Computed values

DFT (LDA) gives BaHfN2 (space group R3m) (+1.2% biaxial strain in the (0001) plane) a theoretical electronic band gap of 1.71 eV. In experiments on unstrained BaHfN2 (P4/nmm), the band gap is 2.17 eV (polycrystal, optical absorption edge).

PET-OMat-S (machine-learned potential) predicts that AlSc2Y3N6 (space group No. 156) has a lowest zone-centre optic mode frequency (negative when imaginary) of 74.60 cm⁻¹.